Simulation summary

Measurements on Li4SnSe4 (Pnma) find a volume of 22.50 Å³/atom (173 K, diffraction).
Task: estimate the r2SCAN+rVV10 result for Li₄SnSe₄ (Pnma, orthorhombic).
Answer: volume per atom 22.6 Å3/atom

Q: What does r2SCAN meta-GGA give for FeAl₃Si₂ (Pbcn, orthorhombic)?
A: The shear elastic modulus is 90 GPa and the modulus of elasticity in tension is 217 GPa.

Task: estimate the r2SCAN meta-GGA result for Cr2Ir2C (R-3m).
Answer: theoretical density 14.58 g/cc, energy relative to competing phases 123 meV atom⁻¹, cohesive energy per atom 5.84 eV/atom and total DOS at the Fermi energy 0.58 per eV per atom

Q: What does r2SCAN meta-GGA give for WC-type RuB?
A: The shear elastic modulus is 193.2 GPa and the modulus of elasticity in tension is 484 GPa.

Task: estimate the r2SCAN+rVV10 result for Ba₂S₃ (C2/m, monoclinic).
Answer: formation energy -1.88 eV/atom

Experimentally, CaNiSi2O6 (C2/c) has a bulk modulus of 124 GPa (single crystal, single-crystal X-ray P-V data to 7.76 GPa).
Task: estimate the r2SCAN+U result for CaNiSi₂O₆ clinopyroxene.
Answer: K0 125 GPa

Q: What does r2SCAN meta-GGA give for BaSrO₂ (Fd-3m, cubic)?
A: The volume per atom is 19.4 Å3/atom.

Task: estimate the TASK result for Ba₂HfO₄ (I4/mmm, tetragonal).
Answer: calculated difference between the minimum direct gap and the fundamental gap with the TASK functional 0.16 eV

Task: estimate the r2SCAN meta-GGA result for YFe3 (R-3m).
Answer: volume per atom 15.8 Å3/atom

Q: What does DFT (HSE06) give for MgFeTi₄O₁₀ (Amm2, orthorhombic)?
A: The energy gap Eg of the HSE06 starting point for one-shot GW is 2.00 eV.

Task: estimate the r2SCAN+rVV10 result for the (001) surface of LiNb6Cl19 (Pmma).
Answer: ionization energy 5.86 eV

Task: estimate the PBEsol+DMFT at 600 K with a fixed double counting result for FeGa (R-3m, rhombohedral).
Answer: magnetic-ion PDOS normalized to the total DOS at the poorer DMFT gap edge (0 when the gap is absent or determined by a wide band) 0.00 % and DMFT lasting moment m averaged over the Fe sites 1.41 μB

Task: estimate the r2SCAN meta-GGA result for PbCuF₆ (P-1, triclinic).
Answer: formation energy -1.99 eV/atom

Task: estimate the DFT-LDA result for Ac₃SnI₃ (I4₁32, cubic) (compare: elements).
Answer: volume in the local-density approximation 39.97 Å3/atom and energy of formation ΔEf (DFT-LDA) -1.175 eV/atom

Task: estimate the r2SCAN meta-GGA result for the (301) facet of ScNi₄As₂ (P4₂/mnm, tetragonal) (spin polarisation off).
Answer: surface energy γ 1.63 J m-2

Task: estimate the r2SCAN meta-GGA result for Li₂CdO₂ (P-3m1, trigonal).
Answer: calculated band gap Eg 2.66 eV